SevenNet-l3i5 (machine-learned potential) predicts that Nb3Ru4Ge4 (space group Immm) (remark: doubtful: it relaxed to a cell whose proportions differ from the given one's by over 8%) has a mean atomic volume of 16 A^3/atom.

SevenNet-0 (machine-learned potential) predicts that ordered Mg0.2Hg0.8S0.4Se0.6 (space group R3m) (-2.25% biaxial strain in the (0001) plane) has a mean atomic volume of 28 A^3/atom.

DFT-LDA gives TlAs2 (space group P6/mmm) a mean atomic volume of 22 A^3/atom.

rev-vdW-DF2 predicts that SnS (space group P21/m) (-2% biaxial strain in the (001) plane) has a mean atomic volume of 24 A^3/atom. As measured, unstrained SnS (Pnma) has a volume of 24.31 Å³/atom (diffraction).

r2SCAN meta-GGA predicts that Al3Ga3Sb2PAs3 (space group Cm) (-1.5% uniaxial strain along [100]) has a mean atomic volume of 24 A^3/atom.

DFT (PBEsol) predicts that InLa2O2 (space group I4/mmm) has a mean atomic volume of 23 A^3/atom.

DFT (PBEsol) predicts that La5As4Bi (space group I4/mmm) has a mean atomic volume of 30 A^3/atom.

DFT (PBEsol) predicts that ordered K1.5Na0.5AuAs (space group Pm) has a mean atomic volume of 27 A^3/atom.

HSEsol+SOC gives Au4Ag2In3 (space group C2/m) a mean atomic volume of 19 A^3/atom.

HSE06+D3(BJ) predicts that ordered SnTaTe0.25Se0.75 (space group I4mm) (+2% biaxial strain in the (001) plane) has a mean atomic volume of 22 A^3/atom.

MS-PBEl gives KTlS (space group Pnma) a mean atomic volume of 33 A^3/atom.

PET-OMat-S (machine-learned potential) predicts that ordered Nb2In0.5Al0.5C (space group P-6m2) has a mean atomic volume of 15 A^3/atom.

SevenNet-0 (machine-learned potential) gives Mg4RbSb3 (space group P4/mmm) (+1% uniaxial strain along [001]) a mean atomic volume of 32 A^3/atom.

r2SCAN+D3(BJ)+SOC gives C7H8Se (space group P21) (at 0.5 GPa) a mean atomic volume of 10 A^3/atom.

HSE06 hybrid DFT predicts that IrPt4Ni3 (space group I4/mmm) has a mean atomic volume of 14 A^3/atom.

r2SCAN meta-GGA predicts that AlCo4Mn2Ge (space group P4/mmm) has a mean atomic volume of 11 A^3/atom.

DFT (PBEsol) predicts that ordered In0.5Al0.5Te (space group Cm) has a mean atomic volume of 30 A^3/atom.

DFT (PBEsol) predicts that PdZrSi (space group P-62m) has a mean atomic volume of 16 A^3/atom.

MACE-MPA-0+D3(BJ) (machine-learned potential) gives RbLiMoO4 (space group P31c) a mean atomic volume of 18 A^3/atom.

DFT (PBEsol) predicts that MnScH5 (space group C2/c) has a mean atomic volume of 7 A^3/atom.

r2SCAN meta-GGA gives ordered Zr3Mo0.5W0.5N6 (space group Cm) (+1.5% uniaxial strain along [010]) a mean atomic volume of 13 A^3/atom.

r2SCAN meta-GGA gives Ga4SiC4 (space group P63mc) (+1.5% biaxial strain in the (0001) plane) a mean atomic volume of 12 A^3/atom.

SevenNet-l3i5+D3(BJ) (machine-learned potential) gives PtS2 (space group R-3m) (at 8 GPa) a mean atomic volume of 19 A^3/atom. In the lab, PtS2 (P-3m1) at ambient pressure shows a volume of 18.26 Å³/atom (diffraction).

DFT (PBEsol) gives PbSnPd4Sc4 (space group P4/mnc) a mean atomic volume of 19 A^3/atom.